First-principles data

Task: estimate the LDA (VWN) result for TaRhCoPt (Pmmm).
Answer: density of states within about 0.2 eV of the Fermi level 0.760 states/eV per atom, mean Fermi velocity 2.823 10⁵ m/s, spin polarisation near the Fermi level -1.80 % and largest spin moment on one atom 0.222 μB

Q: What does hybrid DFT (HSE06) give for Ga3Al4P6As (R3m)?
A: The calculated band gap is 1.8 eV.

Q: What does rVV10 give for C4H16Cl4FeN2 (P21/c) (at 2 GPa) (remark: without LO-TO splitting)?
A: The highest zone-center phonon is 3216 cm-1.

Task: estimate the BEEF-vdW result for TiMnCoSn (F-43m).
Answer: bulk modulus 174 GPa

Task: estimate the DFT (PBEsol) result for LuAgS2 (I41md) (at 1.5 GPa).
Answer: volume 20 Å³/atom

Q: What does DFT (LDA) give for Ca5S4Se (C2/m) (+1.5% shear strain between [001] and [010])?
A: The calculated band gap is 2.1 eV.

Task: estimate the rVV10 result for MnCo2Mg3 (P4/mmm) (remark: doubtful: it includes the strain energy of another functional's geometry).
Answer: formation energy 0.2 eV/atom

Task: estimate the hybrid DFT (HSE06) result for LaAlS3 (R-3c) (remark: doubtful: the cell is unstable against strain in DFT).
Answer: elastic constant C44 29.33 GPa, Poisson's ratio (Hill average) 0.339, longitudinal speed of sound in a polycrystal 5.555 km/s, transverse speed of sound in a polycrystal 2.744 km/s and elastic Debye temperature 336.2 K

Q: What does PET-MAD-S 1.6 (machine-learned potential) give for MgSc2SnN4 (Pmm2)?
A: The volume is 13 Å³/atom.

Task: estimate the DFT (PBEsol) result for Ti2Sn (P63/mmc).
Answer: volume 18 Å³/atom
Measurements on it find a volume of 17.81 Å³/atom (diffraction).

Task: estimate the DFT (PBEsol) result for Lu2FeO4 (I4/mmm).
Answer: magnetic moment 0.4 μB/atom

Q: What does HISS+SOC give for CaCo2Si2 (I4/mmm)?
A: The density of states within about 0.2 eV of the Fermi level is 0.199 states/eV per atom.

Q: What does DFT (PBEsol) give for RuGe (C2/m) (+1% uniaxial strain along [001])?
A: The calculated band gap is 0.0 eV.
Measurements on unstrained RuGe (B20 cubic, P213) find a band gap of 0.15 eV (ceramic, electrical resistivity).

Q: What does rSCAN give for h-BN (P63/mmc)?
A: The electron effective mass is 0.54 m_e.

Q: What does hybrid DFT (HSE06) give for NbPt4SSe9 (P3m1) (remark: doubtful: it includes the strain energy of another functional's geometry)?
A: The formation energy is -0.6 eV/atom.

Q: What does DFT (LDA) give for pyrite-type GeO2?
A: The Poisson's ratio (Hill average) is 0.244, the longitudinal speed of sound in a polycrystal is 8.351 km/s, the transverse speed of sound in a polycrystal is 4.860 km/s and the elastic Debye temperature is 781.2 K.
Experiment gives GeO2 (amorphous) a Poisson's ratio of 0.21 and a longitudinal speed of sound of 3.61 km/s (290 K). Experiment gives GeO2 (rutile, P42/mnm) a transverse speed of sound of 4.85 km/s (polycrystal). Experiment gives GeO2 (tetragonal, P42/mnm) a Debye temperature of 870 K.

Task: estimate the HSE06@PBE result for HgBr2 (Cmc21) (at 1.5 GPa).
Answer: calculated band gap 2.9 eV
Experimentally, HgBr2 (Cmc21) at ambient pressure has a band gap of 3.6 eV (diffuse reflectance).

Q: What does rMS-RPBEl give for HfCoSi (Pnma) (-2% biaxial strain in the (010) plane)?
A: The density of states within about 0.4 eV of the Fermi level is 0.668 states/eV per atom.

Q: What does MS-B86bl give for Ag4Hg5Al (P4/mmm)?
A: The density of states within about 0.2 eV of the Fermi level is 0.286 states/eV per atom.

Q: What does PBE0 give for PbHg3SSe3 (P3m1) (-4.5% biaxial strain in the (0001) plane, other dimensions held) (remark: doubtful)?
A: The calculated smallest direct gap is 1.426 eV.

Q: What does DFT (r2SCAN) give for Li2MoF6 (P312)?
A: The calculated band gap is 0.0 eV.

Task: estimate the hybrid DFT (HSE06) result for Co8Mn3FeGa4 (Pm-3m).
Answer: magnetic moment 1.5 μB/atom

Q: What does revM11 give for K3TaSeTe3 (R3m) (-0.5% uniaxial strain along [0001])?
A: The calculated smallest direct gap is 6.288 eV.

Q: What does DFT (r2SCAN) give for MoRu4Co3 (Cmm2) (at 1.5 GPa)?
A: The magnetic moment is 0.4 μB/atom.

Q: What does rVV10 give for β-acetonitrile (C2H3N) (Cmc21) (+4.5% uniaxial strain along [010], other dimensions held)?
A: The calculated smallest direct gap is 6.444 eV.

Task: estimate the hybrid DFT (HSE06) result for MgCd3SeTe3 (Amm2).
Answer: calculated smallest direct gap 1.564 eV and hole mass (harmonic mean over directions) 0.306 m_e

Q: What does SevenNet-0 (machine-learned potential) give for MgCd3O4 (Cmmm) (Imma order)?
A: The volume is 13 Å³/atom.

Q: What does MS0 give for CrAsSiO (Pmmn) (spins up-up-down-down)?
A: The magnetic moment is 0.0 μB/atom.

Q: What does WC give for PtNi2 (P-3m1)?
A: The magnetic moment is 0.5 μB/atom.

Task: estimate the DFT (PBEsol) result for body-centered tetragonal Sn (I4/mmm).
Answer: bulk modulus 52 GPa
In the lab, Sn (I4/mmm) shows a bulk modulus of 56.65 GPa (body-centered tetragonal, high-pressure phase, extrapolated to zero pressure, diamond anvil XRD).

Q: What does DFT (PBEsol) give for GaIn3N2Sb2 (Pm) (+2.4% uniaxial strain along [001]) (remark: doubtful)?
A: The energy relative to the unstrained cell is 2.939 meV/atom.

Task: estimate the PET-OMAD-S (machine-learned potential) result for PtPdZnGa (P4mm) (on the lattice of PtPdAgGa).
Answer: elastic constant C44 42.65 GPa, Poisson's ratio (Hill average) 0.367, longitudinal speed of sound in a polycrystal 3.743 km/s, transverse speed of sound in a polycrystal 1.717 km/s and elastic Debye temperature 233.9 K